Simulation summary

tetragonal intermetallic LaY2Sn (P4/mmm, no. 123) by r2SCAN+D3(BJ)-ATM → density of states N(E) averaged over approximately E_F ± 0.2 eV 1.205 states/eV per atom
MgGa2Te4 (R-3m) by r²SCAN → effective mass of electrons 0.10 m_e
rhombohedral cadmium mercury telluride Cd2Hg5Te7 (R3m, no. 160) by vdW-DF (remark: doubtful: it includes the strain energy of another functional's geometry) → E_f -0.23 eV atom⁻¹
K2Na2TiTe4 (C222) by r²SCAN (remark: without LO-TO splitting) → highest optical phonon frequency at Γ 288 cm^-1
ZrMoN2 (P312), on the lattice of TiMoN2 by HSE06 → density of states N(E) averaged over approximately E_F ± 0.4 eV 0.204 states/eV per atom
tetragonal lithium indium gallium selenide Li2InGaSe4 (I-4, no. 82), with the lattice vectors of Li2InGaS4 by MACE-MPA-0 (machine-learned potential) → lowest ω_opt(Γ) (< 0 if imaginary) 54.82 cm^-1
wurtzite indium arsenide, uniaxial [0001] strain of +1.6% by SCAN0 → calculated smallest valence-to-conduction band gap at the same k-point 1.193 eV; vs measured: InAs (wurtzite, P63mc): band gap 0.48 eV (nanostructure, 10 K, polarized photocurrent spectroscopy)
orthorhombic intermetallic W2TiCr3 (Amm2, no. 38) by HSEsol → volume 13.2 A^3/atom
triclinic BiTeH (P-1, no. 2) by r2SCAN+rVV10 (remark: without LO-TO splitting) → highest optical phonon frequency at Γ 4311 cm^-1
orthorhombic intermetallic Y2Zn4AlGa3 (C222, no. 21) by r²SCAN → volume 17.9 A^3/atom
Sr2SeH2 (I4/mmm) by GGA-PBEsol → E_f -1.14 eV atom⁻¹
rhombohedral hafnium gallium carbide Hf2GaC (R-3m, no. 166) by GGA-PBEsol → density of states N(E) averaged over approximately E_F ± 0.2 eV 0.279 states/eV per atom, Fermi velocity averaged over the Fermi surface 6.294 10⁵ m/s
tetragonal intermetallic WRu2Ni (P4/mmm, no. 123) by r²SCAN → density of states N(E) averaged over approximately E_F ± 0.4 eV 0.641 states/eV per atom
SrZnO2 (P3121) by optB86b-vdW → E_f -2.28 eV atom⁻¹
orthorhombic intermetallic Hg3Ag (Cmmm, no. 65) by LDA (remark: doubtful: it relaxed to a cell whose proportions differ from the given one's by over 8%) → bulk modulus K 155 GPa
cubic zinc copper silicide ZnCuSi (F-43m, no. 216) by HSE06 → calculated band gap 0.00 eV
tetragonal intermetallic Hf3Zn (P4/mmm, no. 123) by GGA-PBEsol → C13 102.1 GPa, C33 138.1 GPa, C44 89.91 GPa, intraband plasma frequency ω_p (isotropic average) 4.433 eV, ħω_p,ab 4.942 eV, unscreened plasma frequency along c 3.178 eV
tetragonal potassium bismuth zirconium oxide KBiZr2O6 (P4mm, no. 99), with the lattice vectors of KBiTi2O6 by r²SCAN (remark: without LO-TO splitting) → highest optical phonon frequency at Γ 946 cm^-1
hexagonal titanium cobalt germanide TiCoGe (P-62m, no. 189), uniaxial [11-20] strain of -3.6% by r²SCAN → lowest ω_opt(Γ) (< 0 if imaginary) 34.84 cm^-1
tetragonal intermetallic Pt2CdGa (P4/mmm, no. 123) by r²SCAN → volume 15.9 A^3/atom
monoclinic Ga4AlAs3N2 (C2, no. 5) by r2SCAN+D4 (remark: doubtful: it includes the strain energy of another functional's geometry) → E_f -0.47 eV atom⁻¹
tetragonal copper zinc chloride Cu2ZnCl4 (I-42m, no. 121) by EV93 → ε_∞ (isotropic average) 3.625, zero-frequency electronic refractive index (directional average) 1.904
orthorhombic intermetallic VAu5 (Amm2, no. 38) by HSE06 (remark: doubtful) → volume 17.5 A^3/atom
rhombohedral intermetallic BaNi2Cd (R-3m, no. 166) by PET-OMat-S (machine-learned potential) (remark: without LO-TO splitting) → highest optical phonon frequency at Γ 218 cm^-1